Computed values

Crystal  Symmetry  Theory  Remark  Highest-frequency Γ mode without LO–TO splitting [cm^-1]  observed
Na₂KBO₃  Pmmn, orthorhombic  r2SCAN  without LO-TO splitting  1255  -
IrInBa₂O₆  Fm3̄m, cubic  r2SCAN  has imaginary modes; without LO-TO splitting  771  -
calcium chloride hydroxide (Ca(OH)Cl)  P6₃mc, hexagonal  r2SCAN  without LO-TO splitting  3753  -
IrSrF₆  R3̄, rhombohedral  r2SCAN  without LO-TO splitting  622  -
NaScP2O7  P21/c  r2SCAN  without LO-TO splitting  1269  -
ScYLa₂O₆  P2₁/c, monoclinic  r2SCAN  without LO-TO splitting  634  -
Rb₂CrCl₅·H₂O  Pnma, orthorhombic  r2SCAN+U  without LO-TO splitting  3523  -
ZrCuTlSe₃  Cmcm, orthorhombic  r2SCAN  without LO-TO splitting  226  -
cobalt monoxide (CoO)  R3̄m, rhombohedral  r2SCAN+U  without LO-TO splitting  371  CoO (Fm-3m): highest zone-centre phonon = 335.2 cm⁻¹ (295 K, infrared reflectivity)
silver fluorosilicate (Ag₂SiF₆)  C2/m, monoclinic  r2SCAN  without LO-TO splitting  716  -
α-tin(II) sulfide  -  r2SCAN+rVV10  without LO-TO splitting  292  -
ordered MgGe₀.₅Si₀.₅N₂  Pmn2₁, orthorhombic  r2SCAN  without LO-TO splitting  875  -
VCu₂KSe₄  Ama2, orthorhombic  r2SCAN  without LO-TO splitting  379  -
Ru₃BaO₉  P2₁/m, monoclinic  r2SCAN  has imaginary modes; without LO-TO splitting  723  -
KGd(SO₄)₂·H₂O  P2₁/c, monoclinic  r2SCAN  without LO-TO splitting  3664  -
Na(CH₄ON₂)Cl·H₂O  C2, monoclinic  r2SCAN+rVV10  without LO-TO splitting  3604  -